Calculations on Cu4S3O (I-42m, No. 121) (pressurized to 7.5 GPa) with DFT (r2SCAN) yield a cell length a of 4.468 Å, a lattice parameter c of 11.71 Å, a mass per unit volume of 5.205 g/cc, a ⟨d_NN⟩ of 2.062 Å, a distance from copper to the closest atom in its first coordination shell of 1.973 Å and a largest Cu–ligand distance in the first coordination shell of 2.254 Å.

Calculations on cubic TiC (+2% [111] uniaxial strain) with DFT (r2SCAN) yield a cell length a of 4.345 Å, a mass per unit volume of 4.851 g/cc, a ⟨d_NN⟩ of 2.172 Å, a distance from carbon to the closest atom in its first coordination shell of 2.172 Å, a largest C–ligand distance in the first coordination shell of 2.172 Å and an average strain perpendicular to the loading direction of -0.415 %. When unstrained TiC (NaCl type, Fm-3m) is measured, a = 4.327 Å (bulk). When unstrained TiC (cubic, Fm-3m) is measured, the density is 4.93 g/cm³ (293 K).

With DFT (r2SCAN), we obtain for Na3MoO3F3 (R3) (-1.5% biaxial strain in the (0001) plane) a cell length a of 5.507 Å, a lattice parameter c of 14.75 Å, a mass per unit volume of 3.472 g/cc, a ⟨d_NN⟩ of 2.013 Å, a distance from sodium to the closest atom in its first coordination shell of 2.228 Å and a largest Na–ligand distance in the first coordination shell of 2.428 Å. Experiment gives unstrained Na3MoO3F3 (R3) a = 5.631, c = 14.546 Å (diffraction).

Calculations on MgB2GeO6 (R-3) (+1.5% biaxial strain in the (11-20) plane) with DFT (r2SCAN) yield a cell length a of 4.618 Å, a lattice parameter c of 14.62 Å, a mass per unit volume of 4.002 g/cc, a ⟨d_NN⟩ of 1.504 Å, a distance from boron to the closest atom in its first coordination shell of 1.376 Å and a largest B–ligand distance in the first coordination shell of 1.381 Å.

Calculations on Zn2AuLaGe (Imm2, No. 44) with DFT (r2SCAN) yield a cell length a of 4.286 Å, a b-axis lattice constant of 4.344 Å, a lattice parameter c of 10.70 Å, a mass per unit volume of 8.988 g/cc and a ⟨d_NN⟩ of 2.667 Å.

Calculations on InS (Pnnm, No. 58) (-1.6% biaxial strain parallel to (001)) with DFT (r2SCAN) yield a cell length a of 4.641 Å, a b-axis lattice constant of 10.48 Å, a lattice parameter c of 3.986 Å, a mass per unit volume of 5.032 g/cc, a ⟨d_NN⟩ of 2.505 Å and a distance from sulfur to the closest atom in its first coordination shell of 2.505 Å. Experimentally, InS (Pnnm) has a = 4.443, b = 10.642, c = 3.94 Å (diffraction, on the paper's own axes). Experimentally, unstrained InS (Pnnm) has a density of 5.18 g/cm³.

With DFT (r2SCAN), we obtain for ε-Fe (+0.75% biaxial strain parallel to (11-20)) a cell length a of 2.445 Å, a lattice parameter c of 3.874 Å, a mass per unit volume of 9.303 g/cc, a ⟨d_NN⟩ of 2.393 Å, a distance from iron to the closest atom in its first coordination shell of 2.393 Å and a largest Fe–ligand distance in the first coordination shell of 2.445 Å. In the lab, unstrained Fe (Im-3m) shows a density of 7.8 g/cm³ (99.98% pure).

With DFT (r2SCAN), we obtain for CrSn2 (I4/mmm) a cell length a of 3.493 Å, a lattice parameter c of 9.118 Å, a mass per unit volume of 8.640 g/cc, a ⟨d_NN⟩ of 2.824 Å and a mean separation ⟨d⟩ between tin and its 14 closest neighbors of 3.100 Å.

With hybrid DFT (HSE06), we obtain for TeO2 (Fdd2, No. 43) (+1% [010] uniaxial strain) a cell length a of 8.167 Å, a b-axis lattice constant of 10.44 Å, a lattice parameter c of 4.569 Å, a mass per unit volume of 5.442 g/cc, a ⟨d_NN⟩ of 1.871 Å and a distance from oxygen to the closest atom in its first coordination shell of 1.871 Å. As measured, unstrained TeO2 (paratellurite, P41212) has a density of 5.99 g/cm³ (298 K).

With DFT (r2SCAN), we obtain for ZnHg3MgTe5 (R3m, No. 160) (-1.2% [11-20] uniaxial strain) a cell length a of 4.577 Å, a lattice parameter c of 56.07 Å, a mass per unit volume of 6.568 g/cc, a ⟨d_NN⟩ of 2.770 Å, a distance from mercury to the closest atom in its first coordination shell of 2.818 Å and a largest Hg–ligand distance in the first coordination shell of 2.845 Å.

Calculations on YTeBr (Pmmn) with HSE06+D3 yield a cell length a of 4.222 Å, a b-axis lattice constant of 6.079 Å, a lattice parameter c of 8.269 Å, a mass per unit volume of 4.639 g/cc, a ⟨d_NN⟩ of 2.887 Å and a distance from yttrium to the closest atom in its first coordination shell of 2.808 Å.

With DFT (r2SCAN), we obtain for TiZrSi (P4/nmm, No. 129) a cell length a of 3.795 Å, a lattice parameter c of 7.338 Å, a mass per unit volume of 5.254 g/cc and a ⟨d_NN⟩ of 2.711 Å.

Calculations on LiNaMoSe4 (I-4) with DFT (r2SCAN) yield a cell length a of 6.403 Å, a lattice parameter c of 11.00 Å, a mass per unit volume of 3.254 g/cc and a ⟨d_NN⟩ of 2.435 Å.

With DFT (r2SCAN), we obtain for AuNb3 (P4/mmm, No. 123) a cell length a of 3.378 Å, a lattice parameter c of 6.253 Å, a mass per unit volume of 11.07 g/cc and a ⟨d_NN⟩ of 2.834 Å.

With DFT (r2SCAN), we obtain for Al2GaScN4 (P4mm, No. 99) a cell length a of 3.008 Å, a lattice parameter c of 8.365 Å, a mass per unit volume of 4.930 g/cc, a ⟨d_NN⟩ of 2.006 Å, a distance from aluminum to the closest atom in its first coordination shell of 1.939 Å and a largest Al–ligand distance in the first coordination shell of 2.127 Å.

With hybrid DFT (HSE06), we obtain for Al3Ga4PAs6 (R3m, No. 160) (+1.5% [0001] uniaxial strain) a cell length a of 3.986 Å, a lattice parameter c of 69.56 Å, a mass per unit volume of 4.373 g/cc, a ⟨d_NN⟩ of 2.445 Å, a distance from gallium to the closest atom in its first coordination shell of 2.396 Å and a largest Ga–ligand distance in the first coordination shell of 2.485 Å.